GGA-PBE predicts that Li2InCl5 (I4/m) (remark: without LO-TO splitting) has an ω$_{max}$(Γ) of 486 cm-1. AM05 predicts that Pt3Ge (Pm-3m) (on the lattice of Pt3Sn) has a DOS within ~0.2 eV of E$_F$ of 0.418 states/eV per atom and a ⟨v$_F$⟩ of 2.916 10⁵ m/s. GGA-PBE predicts that Cr$_2$MgO$_4$ (Cmc2$_1$, no. 36) (+1% uniaxial strain parallel to [001]) has a net magnetic moment μ of 0.00 μ_B/atom. HSE06@PBE gives MgAg2SiS4 (I-4) (+4.5% biaxial strain in the (001) plane) a calculated lowest direct bandgap of 2.988 eV. HSE gives Cl$_3$CsCu (C222$_1$, no. 20) ((001) in-plane biaxial strain of -1%) a calculated lowest direct bandgap of 0.781 eV. In experiments on Cl3CsCu (hexagonal, P6122), the optical gap is 2.2 eV (film, 298 K, direct, UV-Vis Tauc plot). GGA-PBEsol gives FeScO3 (R32) (remark: not the ground state) a highest spin magnetic moment among all atomic sites of 3.754 μB. In experiments on FeScO3 (R3c), the ordered moment is 3.71 μB (for Fe, roughly, at 5 K). DFT-LDA predicts that orthorhombic MgSiN2 (Pna21) (+3% biaxial strain in the (010) plane, other dimensions held) has an effective mass of electrons of 0.35 m_e. GGA-PBEsol predicts that As$_3$BiFe$_4$Li$_4$ (P4mm, no. 99) has a formation energy from the elements of -0.32 eV per atom. GGA-PBE gives N$_7$Ti$_6$Zr (R$\bar{3}$m, no. 166) (10 GPa) a DOS within ~0.4 eV of E$_F$ of 0.401 states/eV per atom. PET-OMat-S (machine-learned potential) predicts that ScInN2 (P3m1) has a VRH shear modulus G of 50.11 GPa, an E$_{VRH}$ of 133.0 GPa, a C11 of 211.4 GPa, a C12 of 105.2 GPa, a C13 of 90.90 GPa and a C33 of 166.7 GPa. GGA-PBE gives Li$_2$O$_6$SbTa (P4/m, no. 83) a bulk modulus B$_0$ of 152 GPa. GGA-PBEsol predicts that L12 Pt$_3$Ti (Pm$\bar{3}$m, no. 221) (in the unit cell of VPt$_3$) has a calculated E$_g$ of 0.00 eV.